Crystal, Symmetry, Case, Functional, Remark, Result, experiment
half-Heusler LiZnP, -, -, HSE06, -, volume 15.7 Å³/atom, volume = 16.08 Å³/atom (diffraction)
SbTeI, C2/m, -, BEEF-vdW, -, formation energy -0.24 eV/atom, "formation enthalpy = -55.9 kJ/mol, or -0.193 eV per atom (at 298 K, by electromotive force measurements)"
CaZn2P2, P-3m1, -, HSE06, -, computed least direct gap 1.88 eV, -
Cd₂SnO₄, Pbam, at the r2SCAN geometry, PBEsol with ACBN0's U's, -, computed band gap 2.68 eV, -
fluorite ZrO₂, -, -, HSEsol, -, volume 10.7 Å³/atom, volume = 11.34 Å³/atom (diffraction)
tetragonal WSi₂, -, -, SCAN, -, volume 13.3 Å³/atom, volume = 13.48 Å³/atom (diffraction)
rock-salt BaO, -, -, r²SCAN0, -, volume 21.0 Å³/atom, -
B2 CoAl, -, -, r²SCAN, -, lattice constant a 2.827 Å, "a = 2.87 Å (β, cP2)"
wurtzite ZnS, P63mc, -, PBEsol, -, elastic constant C33 150 GPa; elastic constant C44 28.6 GPa; elastic constant C66 33.5 GPa, "C33 = 138 GPa (single crystal, ultrasonic), C44 = 29 GPa (single crystal, ultrasonic), C66 = 32.4 GPa"
scheelite-type PbWO₄, I4₁/a, -, r²SCAN0, "of the electrons alone, at long wavelengths", refractive index 2.05; birefringence 0.0516, "refractive index = 2.3 (single crystal), size of the birefringence = 0.08 (stolzite, at 589 nm)"
LiSrBO₃, P2₁/c, -, r²SCANh, -, computed band gap 6.04 eV, "LiSrBO3 (P21/c): optical gap = 5.81 eV (powder, sol-gel phosphor host, Gd-doped samples studied, diffuse reflectance)"
cubic Cu₃N, -, -, HSEsol, -, lattice constant a 3.775 Å, a = 3.81 Å (D0_9)